Simulation summary

According to PBE+D3(BJ), As2Te3 (space group C2/m, no. 12) (+1.6% strain applied along the [100] axis) has a mean atomic volume of 27.8 Å3/atom. When unstrained As2Te3 (C2/m) is measured, the volume is 28.47 Å³/atom (diffraction).
According to LDA, MgZn5Sb4 (space group P-42m) (at 1.5 GPa) has a mean atomic volume of 23.8 Å3/atom.
According to PBE+D3(BJ), SnCdO2 (space group P4mm) has a mean atomic volume of 17.0 Å3/atom.
According to PET-OMAD-S (machine-learned potential), scheelite-type AgTcO4 (+2% strain applied along the [001] axis) has a mean atomic volume of 13.1 Å3/atom. In experiments on unstrained AgTcO4 (I41/a), the volume is 13.84 Å³/atom (100 K, diffraction).
At the PBEsol level, chalcopyrite AgInSe2 shows a mean atomic volume of 27.3 Å3/atom. As measured, it has a volume of 27.00 Å³/atom (diffraction).
According to LDA, NbPtS2Se2 (space group P3m1) has a mean atomic volume of 19.0 Å3/atom.
According to SevenNet-l3i5 (machine-learned potential), Bi (space group C2/m, no. 12) has a mean atomic volume of 34.1 Å3/atom. In experiments on Bi (R-3m), the volume is 35.38 Å³/atom (diffraction).
At the LDA level, SnSSe (space group P3m1, no. 156) (P3m1 ordering, 10% unlike pairs) shows a mean atomic volume of 23.0 Å3/atom.
At the revPBE level, Ba2CdGeO5 (space group Pmm2) shows a mean atomic volume of 17.9 Å3/atom.
According to PBE, Bi2RuFeO6 (space group R3, no. 146) has a mean atomic volume of 12.8 Å3/atom.
At the r2SCAN level, Mg3Sb2 (space group P-3m1, no. 164) (biaxial ε_∥ = -0.75%, (0001) plane) shows a mean atomic volume of 25.9 Å3/atom. As measured, unstrained Mg3Sb2 (P-3m1) has a volume of 26.18 Å³/atom (diffraction).
According to r2SCAN, cubic Laves phase ScAl2 (3 GPa) has a mean atomic volume of 17.5 Å3/atom.
At the r2SCAN level, ZrNbN2 (space group Imma, no. 74) shows a mean atomic volume of 11.4 Å3/atom.
At the PET-OMat-S (machine-learned potential) level, CsCu2I3 (space group Cmcm, no. 63) shows a mean atomic volume of 36.7 Å3/atom. Experiment gives CsCu2I3 (Cmcm) a volume of 34.94 Å³/atom (diffraction).
According to MACE-MPA-0 (machine-learned potential), Ge5Si2C (space group P3m1) has a mean atomic volume of 19.9 Å3/atom.
At the MEAM (force field) level, CoPd (space group P3m1, no. 156) shows a mean atomic volume of 13.1 Å3/atom.
At the PBEsol level, Li2HfMoO6 (space group R3, no. 146) shows a mean atomic volume of 11.1 Å3/atom.
At the PBEsol level, SnGeTe2 (space group R3m, no. 160) (biaxial ε_∥ = -1%, (0001) plane) shows a mean atomic volume of 28.4 Å3/atom.
At the PBEsol level, KFeCl3 (space group Pnma, no. 62) (biaxial ε_∥ = -1.5%, (010) plane) shows a mean atomic volume of 22.3 Å3/atom. Experiment gives unstrained KFeCl3 (Pnma) a volume of 23.71 Å³/atom (diffraction).
At the PBEsol level, Cu6ZnGe (space group P-6m2, no. 187) (biaxial ε_∥ = -0.8%, (0001) plane) shows a mean atomic volume of 11.9 Å3/atom.
At the BLYP level, Sr3PbF8 (space group Pm-3m, no. 221) shows a mean atomic volume of 17.5 Å3/atom.
According to PBEsol, bronze-phase TiO2 (biaxial ε_∥ = -1%, (001) plane) has a mean atomic volume of 11.7 Å3/atom. Experiment gives unstrained TiO2 (P42/mnm) a volume of 10.41 Å³/atom (diffraction).
According to PBE+D3(BJ), In2BAs3 (space group P3m1) has a mean atomic volume of 23.6 Å3/atom.
At the LDA level, C40 VSi2 (space group P6422) (-3% biaxial strain in the (10-10) plane) shows a mean atomic volume of 11.6 Å3/atom. In the lab, unstrained VSi2 (P6422) shows a volume of 12.82 Å³/atom (diffraction).
At the PBE+D3(BJ) level, CdZnO2 (space group P3m1, no. 156) (biaxial ε_∥ = -1.5%, (0001) plane) shows a mean atomic volume of 14.0 Å3/atom.
According to MACE-MPA-0 (machine-learned potential), SnGeSi2O8 (space group Pm, no. 6) (biaxial ε_∥ = +2%, (001) plane) has a mean atomic volume of 9.7 Å3/atom.
At the PBE level, theta-Al2O3 (space group C2/m, no. 12) (+0.5% strain applied along the [010] axis) shows a mean atomic volume of 9.7 Å3/atom. As measured, unstrained Al2O3 (C2/m) has a volume of 9.37 Å³/atom (diffraction).
At the PET-OMAD-S+D3(BJ) (machine-learned potential) level, Mg6ZnO7 (space group R-3m, no. 166) (biaxial ε_∥ = +1%, (11-20) plane) shows a mean atomic volume of 9.3 Å3/atom.
At the PET-MAD-S 1.6 (machine-learned potential) level, α-quartz SiO2 (biaxial ε_∥ = +2.4%, (10-10) plane) shows a mean atomic volume of 13.2 Å3/atom. Experiment gives unstrained SiO2 (P3221) a volume of 12.57 Å³/atom (diffraction).
According to PET-OMAD-S (machine-learned potential), Ta5NbC6 (space group C2/m, no. 12) (+0.8% strain applied along the [100] axis) has a mean atomic volume of 11.0 Å3/atom.
According to rev-vdW-DF2, WReTe4 (space group P-6m2, no. 187) has a mean atomic volume of 25.6 Å3/atom.
According to PET-OMat-S (machine-learned potential), TiMo2CN2 (space group P-3m1, no. 164) has a mean atomic volume of 10.0 Å3/atom.